{"compound": "wüstite (FeO)", "observed": "volume 10.12 Å³/atom (298 K, diffraction)", "method": "DFT-LDA", "volume [Å3/atom]": 9.1}
{"compound": "Co2 Fe1 Pd1", "space_group": "Pmmm", "method": "r2SCAN meta-GGA", "remark": "doubtful: it includes the strain energy of another functional's geometry", "E_f [eV/atom]": 0.04}